compound & space group & case & experimental value & functional & remark & result \\
\hline
TiNbCN & I4$_{1}$md, #109 & (110) facet, 7.7-Å-thick slab & - & r2SCAN+SOC & doubtful: it includes the strain energy of another functional's geometry & surface energy per unit area 3.2 J/m² \\
Ga$_{5}$N$_{4}$P & R3m, #160 & neutral Ga self-interstitial (Ga$_\text{i}$), 30-atom host supercell & - & LDA & - & DOS near E$_{F}$ (about ±0.4 eV) 0.110 states/eV per atom \\
Sc$_{3}$Au$_{2}$Ga$_{4}$ & C2/m, #12 & Si-for-Ga substitution (Si$_\text{Ga}$) (next to 1 Au and 2 Ga), 1 in every 16 substituted & - & r2SCAN+rVV10 & - & substitutional energy 0.2 eV \\
BaTiS4 & C2/c & - & - & HISS & - & theoretical band-gap energy 2.7 eV \\
RbKPdBr$_{4}$ & Pmmm, #47 & I-for-Br substitution (I$_\text{Br}$), 1 in every 16 substituted & - & SevenNet-l3i5 (machine-learned potential) & - & substitutional energy 0.4 eV \\
YPt$_{2}$GaGe & P4/nmm, #129 & (100) facet, 4.1-Å-thick slab & - & r2SCAN+SOC & - & work function φ 3.8 eV \\
V$_{5}$Pd$_{7}$ & C2/m, #12 & - & - & PBEsol & - & DOS near E$_{F}$ (about ±0.4 eV) 0.989 states/eV per atom; isotropic shear modulus μ (Hill approximation) 90.59 GPa; VRH-averaged elastic modulus E 238.9 GPa; isotropic Poisson ratio (VRH) 0.319; polycrystalline longitudinal elastic wave velocity v$_{l}$ 5.822 km s⁻¹; polycrystalline transverse sound velocity 3.003 km s⁻¹ \\
In4P3As & P3m1 & neutral In vacancy (site 4 of 4), 32-atom cell, from the pure elements & - & HSE06 & doubtful: it includes the strain energy of another functional's geometry & formation enthalpy 5.1 eV \\
Cd$_{2}$SnBr$_{6}$ & C2/m, #12 & In-for-Cd substitution (In$_\text{Cd}$), 1 in every 8 substituted & - & LDA & doubtful: it includes the strain energy of another functional's geometry & substitutional energy 0.7 eV \\
ZrPt$_{5}$Sb & P4/mmm, #123 & Hf-for-Zr substitution (Hf$_\text{Zr}$), 1 in every 4 substituted & - & PBEsol & - & substitutional energy -0.1 eV \\
ZnCdGe$_{2}$As$_{4}$ & P1, #1 & - & - & PBEsol & - & cell volume per atom 24 A^3/atom \\
Sc2SbSe & Pmmn & - & - & PBEsol & - & min. optical phonon freq. at Γ (imag. as negative) 76.79 cm^-1 \\
Ca$_{3}$Mg$_{3}$In$_{2}$Ga & P-62m, #189 & (10-10) facet, 6.9-Å-thick slab & - & r2SCAN & - & theoretical band-gap energy 0.0 eV \\
MgZnSeTe & R3m, #160 & - & - & PBEsol0 & - & theoretical largest energy gap near the Fermi level 2.113 eV; theoretical occupied-unoccupied gap 2.113 eV \\
BaSi$_{2}$ & - & (010) slab, approx. thickness 8 Å, Sr instead of the outermost Ba & - & PBEsol & - & work function φ 3.8 eV \\
B19 VPt & Pmma, #51 & (001) facet, 14.2-Å-thick slab & - & HSE06 & - & DOS near E$_{F}$ (about ±0.2 eV) 0.822 states/eV per atom \\
TaRuAu & I4mm, #107 & - & - & MACE-MPA-0 (machine-learned potential) & without LO-TO splitting & highest-frequency Γ mode without LO–TO splitting 166 cm^-1 \\
NbTe4 & C2/c & Fe substituting for Nb, 1 in 6 & - & N12 & doubtful: it includes the strain energy of another functional's geometry & substitutional energy 2.5 eV \\
GaAs & P4$_{2}$/mnm, #136 & (100) facet, 13.8-Å-thick slab & GaAs (F-43m): electron affinity = 4 eV (single crystal, (100) face, photoemission yield spectroscopy) & r2SCAN+D3(BJ) & - & conduction band minimum below the vacuum level 3.9 eV \\
GdScSi & I4/mmm, #139 & (100) facet, 8.3-Å-thick slab & - & r2SCAN & doubtful: it includes the strain energy of another functional's geometry & surface energy per unit area 1.3 J/m² \\
Mg$_{8}$NiPd$_{5}$Cu$_{2}$ & P2/m, #10 & - & - & MACE-MPA-0 (machine-learned potential) & - & isotropic shear modulus μ (Hill approximation) 31.27 GPa; VRH-averaged elastic modulus E 83.04 GPa; maximum phonon frequency at Γ (simulation cell) 278.5 cm^-1; E$_{mix}$ (ref. Mg$_{4}$Pd$_{3}$Cu and Mg$_{4}$Ni$_{3}$Cu, both R-3m) 2.995 meV/atom; isotropic Poisson ratio (VRH) 0.328; polycrystalline longitudinal elastic wave velocity v$_{l}$ 4.510 km s⁻¹ \\
ordered InP$_{0.4}$As$_{0.6}$ & Cm, #8 & neutral In vacancy (V$_\text{In}$) (site 5 of 5), 30-atom host supercell & InP0.4As0.6 (alloy, F-43m): band gap = 0.79 eV (film, 77 K, photoluminescence) & HSE06 & doubtful: the moment doesn't fit the electron count, so bands are partly filled on this k-mesh & theoretical largest energy gap near the Fermi level 0.246 eV; theoretical occupied-unoccupied gap 0.000 eV; total spin moment m$_{s}$ of the cell 0.750 μB; largest atomic spin magnetic moment 0.322 μB \\
TiSiC$_{2}$ & R3m, #160 & (11-20) facet, 7.9-Å-thick slab & - & PBEsol & doubtful: the cells may differ in a second way, such as a distortion that only some of them made, so their differences needn't come from the stated change & surface energy per unit area 1.9 J/m² \\
YMnC$_{2}$ & P6$_{3}$/mmc, #194 & (11-20) facet, 8.4-Å-thick slab & - & r2SCAN & doubtful: it includes the strain energy of another functional's geometry & surface energy per unit area 2.0 J/m² \\